DFT results

Q: What does r2SCAN give for In$_2$LaRbCl$_6$ in R3, #146 (+0.8% (10-10) biaxial strain) (remark: without LO-TO splitting)?
A: The highest optical phonon frequency at Γ is 243 1/cm.

Task: estimate the HSE06 result for alpha-hafnium metal (-0.5% (10-10) biaxial strain).
Answer: calculated electronic band gap 0.0 eV
Experiment gives unstrained Hf (P63/mmc) a band gap of 0 eV (a metal, no gap).

Q: What does HSE06 give for InPt$_2$Sc in P4/mmm, #123?
A: The mean atomic volume is 18 Å^3/atom.

Task: estimate the HSE06 result for SnSe2 in Fdd2.
Answer: calculated electronic band gap 2.3 eV
In experiments on SnSe2 (trigonal, P-3m1), the band gap is 0.97 eV.

Q: What does r2SCAN+SOC give for Ga$_4$In$_2$PAs$_5$ in P3m1, #156?
A: The formation energy from the elements is -0.4 eV atom⁻¹.

Q: What does SevenNet-0 (machine-learned potential) give for La6AsP3Se2 in C2?
A: The formation energy from the elements is -1.8 eV atom⁻¹.

Task: estimate the GAM result for MgTi$_3$C in Pm-3m, #221 (at the lattice parameters of Ti$_3$AlC).
Answer: near-Fermi-level density of states (DOS, window half-width ≈ 0.2 eV) 0.559 states/eV per atom

Q: What does PBEsol give for AlGaP$_2$ in P-4m2, #115?
A: The lowest zone-centre optic mode frequency (negative when imaginary) is 116.5 1/cm, the direction-averaged lattice contribution to the thermal conductivity at room temperature is 46.50 W m-1 K-1, the phonon thermal conductivity perpendicular to the c-axis at room temperature is 49.78 W m-1 K-1, the c-axis κ$_{lat}$ at room temperature is 39.95 W m-1 K-1 and the lattice thermal conductivity (κ$_{xx}$ + κ$_{yy}$ + κ$_{zz}$)/3 at room temperature with one isotope per element is 47.57 W m-1 K-1.

Task: estimate the SevenNet-0+D3(BJ) (machine-learned potential) result for GeSbSe3 in R-3 (remark: without LO-TO splitting).
Answer: highest optical phonon frequency at Γ 258 1/cm

Task: estimate the r2SCAN result for AlBiPAs in Cc, #9.
Answer: formation energy from the elements -0.2 eV atom⁻¹

Task: estimate the vdW-DF3-opt1 result for ZrWC$_2$ in R-3m, #166.
Answer: near-Fermi-level density of states (DOS, window half-width ≈ 0.2 eV) 0.290 states/eV per atom and mean carrier speed at the Fermi energy 5.889 10⁵ m/s

Task: estimate the r2SCAN result for In5AlP4As2 in P3m1.
Answer: ρ$_{calc}$ 4.647 g/cm³, average nearest-neighbor distance 2.436 Å, a-axis length 4.158 Å, c 20.88 Å and average In-site bond length (4 nearest neighbors) 2.644 Å